Simulation summary

With HSE06, we obtain for Cd2SnO4 in Pbam a magnetization M of 0.00 μB/atom.

Calculations on ZrNi3Ge2 in C2/m with r²SCAN (remark: the magnetic order is undecided) yield a magnetization M of 0.00 μB/atom.

With r²SCAN, we obtain for Sr8Y3Cu8InNb4O32 in P1 a magnetization M of 0.00 μB/atom.

Calculations on Mg11Mn2O13 in P-1 with r2SCAN+U yield a magnetization M of 0.00 μB/atom.

Calculations on BiCdO3 in R3 with r2SCAN+rVV10 yield a magnetization M of 0.00 μB/atom.

Calculations on Mg7NbBe8Si16P32 in I-4 with r²SCAN (remark: the magnetic order is undecided) yield a magnetization M of 0.02 μB/atom.

Calculations on UFeB4 in Pbam with r2SCAN+rVV10 yield a magnetization M of 0.46 μB/atom.

Calculations on Ca12Fe8Zr8Si3CO48 in I-4 with r2SCAN+U yield a magnetization M of 0.00 μB/atom.

Calculations on Mg2PtSi2 in C2/m with r²SCAN yield a magnetization M of 0.00 μB/atom.

With r2SCAN+rVV10, we obtain for Ba2MgCl6 in P212121 a magnetization M of 0.00 μB/atom.

With r²SCAN, we obtain for NbPd6Cd in P4/mmm a magnetization M of 0.00 μB/atom.

Calculations on MnIn15Te8S16 in Cm with PBEsol (remark: the magnetic order is undecided) yield a magnetization M of 0.10 μB/atom.

Calculations on ZnAlAsSe in Pmn2_1 with r2SCAN+rVV10 yield a magnetization M of 0.00 μB/atom.

With r²SCAN, we obtain for NiPt3Si4 in P2_1/m a magnetization M of 0.00 μB/atom.

Calculations on ordered Sr0.5Ca0.5O in R-3m with HSE06 yield a magnetization M of 0.00 μB/atom.

With r²SCAN, we obtain for LiSrAgSiS4 in I-4 a magnetization M of 0.00 μB/atom.

Calculations on Ba8Au5 in C2/m with r²SCAN yield a magnetization M of 0.00 μB/atom.

Calculations on GaGeTe in R-3m with r²SCAN yield a magnetization M of 0.00 μB/atom.

Calculations on Tl2SnO3 in Pnma with r²SCAN yield a magnetization M of 0.00 μB/atom.

With r²SCAN, we obtain for Zr5BBi3 in P6_3/mcm a magnetization M of 0.00 μB/atom.

Calculations on TbRh2Ge2 in I4/mmm with r²SCAN (remark: 4f moments left out) yield a magnetization M of 0.00 μB/atom. Experiment gives TbRh2Ge2 (I4/mmm) a saturation moment per atom of 1.76 μB (in a saturating field, 1.5 K, extraction magnetometry).

With r²SCAN, we obtain for MgIr2P2 in P3_221 a magnetization M of 0.00 μB/atom.

Calculations on ScNiC2 in P4/nmm with r²SCAN yield a magnetization M of 0.00 μB/atom.

With r2SCAN+rVV10, we obtain for Ho6RhSb2 in P-62m (remark: 4f moments left out) a magnetization M of 0.36 μB/atom.